First-principles data

Crystal & Space group & Case & Functional & Remark & Calculated direct band gap [eV] & observed \\
\hline
orthorhombic SnSiO4 & Cmmm & - & HSE06 & - & 4.269 & - \\
monoclinic Sr2HfPbO6 & C2/m & - & MS2 & - & 2.484 & - \\
hexagonal WSSe & P-6m2 & -3% isotropic strain within the (0001) plane & PBE+D3(BJ) & - & 1.458 & WSSe (alloy, P63/mmc): optical gap 1.77 eV (1 layer, micro-photoluminescence peak) \\
rhombohedral Al4TeSe2S & R3m & - & PBE+D3(BJ) & - & 1.342 & - \\
cubic Ba2AlTaO6 & Fm-3m & - & HSE06@PBE & - & 5.373 & - \\
trigonal SnSi5C6 & P3m1 & - & LDA & - & 2.434 & - \\
tetragonal ZrO2 & - & under uniaxial strain of +3% in the [110] direction, other dimensions fixed & PBE & - & 3.876 & ZrO2 (tetragonal, P42/nmc): smallest direct gap 5.87 eV (film, nanostructure, 5 nm layers in Al2O3 nanolaminate, Al2O3 absorption subtracted, optical transmission and reflection) \\
orthorhombic HAlO2 & Pnnm & - & PBE+D3(BJ) & - & 6.140 & - \\
phoenicochroite (CrPb2O5) & - & ε_[100] = +0.8%, uniaxial & HSE06 & - & 3.022 & - \\
tetragonal PtS & - & -0.75% isotropic strain within the (001) plane & GW (G0W0@PBE) & - & 1.289 & unstrained PtS (tetragonal, B17, P42/mmc): optical gap 0.8 eV (polycrystal) \\
monoclinic PbGeSi4N8 & Pm & - & r²SCAN & - & 2.057 & - \\
PbMgSeTe & R3m & - & PBEsol & - & 0.893 & - \\
tetragonal BaCaTi2O6 & I-42m & +3.6% isotropic strain within the (100) plane & optB88-vdW & - & 1.958 & - \\
CaTiO3 & P4mm & on the lattice of SrTiO3 & HSE06+D3(BJ) & - & 4.246 & unstrained CaTiO3 (orthorhombic perovskite, Pnma): smallest direct gap 3.5 eV (Gamma-Gamma, approximate) \\
Zn2SO & Cm & +3% shear strain between [001] and [100] & GLLB-SC & - & 2.702 & - \\
LaAlO3 & R-3 & at 4.5 GPa & HSE06 & - & 5.926 & LaAlO3 (perovskite, R-3c) at ambient pressure: band gap 5.6 eV \\
CoIrCl6 & - & 2D form, both in-plane lattice constants changed by +2.25% & HSE03 & - & 2.134 & - \\
trigonal GaAl2AsSb2 & P3m1 & - & PBE & doubtful: the gap is so narrow that the bands may be crossed or inverted & 0.062 & - \\
orthorhombic In2Ga2P3As & Pmm2 & under uniaxial strain of +2% in the [100] direction, other dimensions fixed & HSE06@PBE & - & 1.271 & - \\
trigonal BiBr3 & P-31m & - & LDA & - & 2.407 & - \\
orthorhombic Al2AsNO8 & P222 & - & HSE06@PBE & - & 4.863 & - \\
BSbO4 & P3121 & - & mBJ & - & 4.553 & - \\
monoclinic CaBaHfZrO6 & Pm & ε_[100] = +2%, uniaxial & HSE06@PBE & - & 5.616 & - \\
rhombohedral SnSi3 & R3m & - & r²SCAN & - & 0.639 & - \\